Calculated properties

At the DFT (PBE) level, trigonal Mn2STe [P3m1] (remark: not the ground state) shows a total magnetic moment per atom of 2.5 μB per atom.
According to DFT (PBE), Ba2MnNiO6 [P4/mmm] (-0.5% uniaxial strain along [110]) has a total magnetic moment per atom of 0.4 μB per atom.
According to DFT (PBE), tetragonal NdSH [P4/nmm] has a total magnetic moment per atom of 1.0 μB per atom.
At the PBE+D3(BJ) level, hexagonal WVS2Se2 [P-6m2] (on the lattice of WMoS2Se2) shows a total magnetic moment per atom of 0.1 μB per atom.
According to DFT (PBEsol), hexagonal La2MoN2O2 [P-6m2] has a total magnetic moment per atom of 0.1 μB per atom.
At the DFT (PBEsol) level, trigonal MnFe5 [P-3m1] (-1.5% biaxial strain in the (0001) plane) shows a total magnetic moment per atom of 1.9 μB per atom.
According to r2SCAN meta-GGA, cubic VFe [Pm-3m] (remark: doubtful) has a total magnetic moment per atom of 0.4 μB per atom. As measured, it has a saturation moment per atom of 0.41 μB (saturation magnetisation).
According to DFT (PBE), Co4SnP10 [R3m] has a total magnetic moment per atom of 0.0 μB per atom.
According to rev-vdW-DF2, trigonal MnSnN2 [P3m1] (+1.5% biaxial strain in the (0001) plane, other dimensions held) has a total magnetic moment per atom of 0.6 μB per atom.
According to PBE+U, CrNbF6 [I4/mmm] (+3% biaxial strain in the (001) plane) has a total magnetic moment per atom of 0.4 μB per atom.
According to DFT (PBE), CsCl-type cobalt monosilicide [Pm-3m] (remark: doubtful) has a total magnetic moment per atom of 0.3 μB per atom.
At the DFT (PBE) level, tetragonal Co3Ag [I4/mmm] (spins ferromagnetic) shows a total magnetic moment per atom of 1.3 μB per atom.
According to r2SCAN meta-GGA, monoclinic HfTi2VO8 [Pm] (+2.4% uniaxial strain along [100]) has a total magnetic moment per atom of 0.1 μB per atom.
At the DFT (PBE) level, monoclinic FeGeO3 (iron metagermanate) [C2/c] (+3% biaxial strain in the (001) plane, other dimensions held) shows a total magnetic moment per atom of 0.8 μB per atom.
According to DFT-LDA, MnCoNi6 [P4/mmm] has a total magnetic moment per atom of 1.1 μB per atom.
At the PBE+U level, orthorhombic SVO4F [Pnma] shows a total magnetic moment per atom of 0.3 μB per atom.